Crystal	Symmetry	Case	Method	Calculated energy gap [eV]	observed
BiTlSeTe	R3m	-	PBE0@PBE	0.91	-
InGaAlSb3	Imm2	-	PBE	0.26	-
BiLaS₃(11-20) surface	P3m1	9.2 Å thick	PBE	1.96	-
ZrO2	-	(100) film, about 8 Å thick, with S for the outermost O	r²SCAN+rVV10	1.67	-
silver	-	(0001) surface slab, ~7 Å thick, outermost Ag replaced by Cu	PBE+D4	0.00	-
MgZn3O4	Pm-3m	-	revPBE	1.05	Mg0.25Zn0.75O (alloy, wurtzite, P63mc): band gap 3.8 eV (film, 300 K, optical absorption)
Mo₃TiS₆Se₂	Cm	isolated sheet, 2L	PBE+D3(BJ)	0.00	-
cubic lanthanum oxyfluoride(110) surface	F-43m	8.2 Å thick	LDA	4.00	-
Al₂In₂BAs₅(010) surface	Cm	4.0 Å thick	HSE06@PBE	2.21	-
Al₄CdZnO₈	F-43m	-	LDA	3.02	-
gallium phosphide(110) surface	-	15.4 Å thick	PBE+D3	1.10	bulk GaP (sphalerite, F-43m): band gap 2.24 eV (298 K)
InAlPSb	P3m1	(11-20) surface, 4.3 Å film	r2SCAN	1.99	-
Re2SiGe	P21	(100) surface, 4.8 Å film	PBEsol	0.00	-
rhombohedral antimony triiodide	-	isolated sheet, 1 ML	HSE06	2.81	bulk SbI3 (R-3): band gap 2.1 eV (single crystal, 295 K, optical absorption)
WTa(010) surface	Cmmm	11.4 Å thick	PBEsol	0.00	-
ilmenite-type lithium niobate(11-20) surface	R-3	10.4 Å thick	HSE06@PBE	5.68	bulk LiNbO3 (trigonal, R3c): band gap 4.0 eV
Ga2Al3Sb5	Cm	(010) surface, 6.6 Å film	HSE06@PBE	0.61	-
HfGe₃O₈	P2/m	-	PBEsol	1.52	-
ordered Hf₀.₇₅Zr₀.₂₅Se₂	C2/m	-	PBE+D3(BJ)	0.18	-
AlIn₂AsSb₂(11-20) surface	P3m1	6.7 Å thick	PBE	0.30	-
ScNbS4	P2/m	sheet, 3 layers	LDA	0.00	-
hexagonal zinc sulphide(10-10) surface	-	13.1 Å thick	HSE06@PBE	3.49	bulk ZnS (2H, P63mc): band gap 3.91 eV (2 K, gap at Gamma)
AlSc₃Y₂La₂O₁₂	P-4	-	PBE+rVV10L	3.28	-
cadmium(110) surface	I4/mmm	13.6 Å thick	PBEsol	0.00	bulk Cd (P63/mmc): band gap 0 eV (a metal, no gap)
Mg2SSe	P3m1	(11-20) surface, 10.4 Å film	HSE06@PBE	3.93	-
CoPtCu	P3m1	(11-20) surface, 4.0 Å film	r2SCAN	0.00	-
molybdenum diselenide	P2₁/m	isolated sheet, 2L	rev-vdW-DF2	0.00	MoSe2 (monolayer, P63/mmc): optical gap 1.64 eV (monolayer, 12 K, photoluminescence)
ordered Zn₀.₂₅Cd₀.₇₅Se	I-42m	isolated sheet, 5L	HSE06@PBE	1.66	-
ordered Cs₀.₅Rb₀.₅I(11-20) surface	R-3m	8.1 Å thick	revPBE	3.55	-
rock-salt silver bromide	-	-	r2SCAN	1.25	band gap 2.5 eV (powder, UV-vis diffuse reflectance)
Cu₂Ni(001) surface	Immm	11.2 Å thick	r2SCAN	0.00	-
Ga4TeSe2S	P2/m	sheet, 2 layers	HSE06@PBE	2.05	-